With HSE, we obtain for the (100) surface of Pb2SeTe (Pmn21) (9.1 Å film) a calculated electronic band gap of 1.33 eV. In the lab, bulk PbSe0.5Te0.5 (alloy, Fm-3m) shows a band gap of 0.3 eV (300 K, optical gap). Calculations on the (100) facet of tetragonal CoO6OsSr2 (t_film = 8.2 Å) with GGA-PBEsol (remark: doubtful) yield a work function Φ of 4.54 eV.